Computed values

YAu2Al2 (I4/mmm) by GAM (remark: doubtful: it relaxed to a cell whose proportions differ from the given one's by over 8%) -> volume 20.0 Å³/atom
C8H5FN2O6 (P-1) by rVV10 -> calculated energy band gap 2.52 eV
BiCd3Cl3 (Pm) by DD-PBE0 (remark: doubtful: the cells may differ in a second way, such as a distortion that only some of them made, so their differences needn't come from the stated change) -> calculated energy band gap 1.48 eV
ordered Al2Te1.5S1.5 (Cm) by hybrid DFT (HSE06) -> volume 28.1 Å³/atom
HgCd2Se3 (P3m1) by hybrid DFT (HSE06) -> calculated energy band gap 0.46 eV
RuNiF6 (P312), -2% uniaxial strain along [1-100] by DFT (r2SCAN) -> mean ε_trans 0.595 %
C6H6AlIO2 (P-1) by rVV10 (remark: doubtful) -> harmonic average of the effective mass of holes over crystal directions 2.412 m0
ordered Lu2In0.5Ga0.5N (P-6m2), on the lattice of Y4InGaN2 by PET-OMat-S (machine-learned potential) -> bulk modulus 61 GPa
RuMn5 (Amm2) by SevenNet-0 (machine-learned potential) -> Hill-averaged shear modulus GH 57.63 GPa, Hill Young's modulus EH 161.9 GPa, polycrystalline Poisson's ratio ν (Hill average) 0.404, vL (polycrystal) 6.232 km/s, transverse sound velocity vt of the polycrystalline aggregate 2.499 km/s, Debye temperature (elastic) 375.9 K
Ni2Mn3Cr (Amm2) by rMS-RPBEl -> DOS within ~0.2 eV of EF 1.258 states/eV per atom
GaBaO3 (Pm-3m) by DFT (r2SCAN) (remark: doubtful: two programs disagree under PBEsol) -> calculated density 6.591 g cm⁻³
ordered SrCd0.5Zn0.5OS (P3m1) by LDA+U -> harmonic average of the effective mass of holes over crystal directions 0.571 m0
W4HfSi3C8 (P3m1) by DFT (r2SCAN) -> volume 12.3 Å³/atom
Cu3Sc3SeS5 (P31m) by PET-OMat-S (machine-learned potential) -> volume 18.8 Å³/atom
Cr2VW2N5 (R3m) by DFT (r2SCAN) (remark: doubtful) -> DOS within ~0.2 eV of EF 0.425 states/eV per atom, degree of spin polarisation around EF -22.07 %, max. atomic spin moment ms 2.760 Bohr magnetons
Sc2KRbP2O (I4mm) by DFT-PBEsol -> DOS within ~0.2 eV of EF 0.204 states/eV per atom
Ga3PdY4 (Imm2) by hybrid DFT (HSE06) -> calculated energy band gap 0.00 eV
PdY8 (P-62m), -0.8% biaxial strain in the (0001) plane by MEAM (force field) -> strain energy per atom 1.030 meV per atom, ⟨σ∥⟩ (tension positive) -0.671 GPa
W3TaS5Te3 (P3m1), -1.5% biaxial strain in the (0001) plane by rev-vdW-DF2 -> volume 20.4 Å³/atom
SrPtTeO6 (P312) by DFT (r2SCAN) -> bulk modulus 108 GPa
MoNiMn2O6 (R3) by SOGGA11 -> DOS within ~0.2 eV of EF 0.513 states/eV per atom, degree of spin polarisation around EF -61.09 %, max. atomic spin moment ms 4.027 Bohr magnetons
Hf4CN2 (P-1) by DFT-PBEsol -> volume 13.3 Å³/atom
W2SSe2Te (P3m1) by GW (G0W0@r2SCAN) -> calculated energy band gap 1.16 eV
WSnS3Se (C2/m) by rev-vdW-DF2 -> formation enthalpy -0.37 eV/atom
Rb3LiAg2Bi2 (Pm) by DFT-PBEsol -> bulk modulus 16 GPa
B4N3Sb (Amm2), on the lattice of B4N3As by hybrid DFT (HSE06) -> calculated energy band gap 0.00 eV
C4H5IN2O (P-1), -1.5% biaxial strain in the (010) plane by r2SCAN+D3(BJ) -> volume 11.6 Å³/atom [experiment: unstrained C4H5IN2O (P-1): volume = 12.42 Å³/atom (296 K, diffraction)]
In2CuAg2Ni (P3m1) by HSE12s -> DOS within ~0.2 eV of EF 0.252 states/eV per atom
MoNbSiC3 (P3m1), P3m1 order with 36% unlike pairs by DFT (r2SCAN) -> formation enthalpy 0.13 eV/atom
Nb12O29 (C2/m) by DFT (r2SCAN) -> volume 14.0 Å³/atom [experiment: volume = 13.96 Å³/atom (diffraction)]
CdCN2 (P63/mmc) by PET-OMat-S (machine-learned potential) -> elastic tensor component C44 16.30 GPa, polycrystalline Poisson's ratio ν (Hill average) 0.361, vL (polycrystal) 5.140 km/s, transverse sound velocity vt of the polycrystalline aggregate 2.396 km/s, Debye temperature (elastic) 335.5 K
USc6O12 (R-3) by DFT (LDA) -> calculated energy band gap 2.14 eV